Calculated properties

formula  symmetry  method  atomic volume [Å³/atom]  expt.
GaAuLi2  F-43m, No. 216  DFT (LDA)  14  volume = 14.81 Å³/atom (diffraction)